Cs3TaS4 (Pnma): theory against experiment

Volume: calculated: r2SCAN+rVV10 35.34 Å³/atom; HSE06 37.42 Å³/atom; r2SCANh 36.7 Å³/atom | expt.: 35.46 Å³/atom (153 K, diffraction)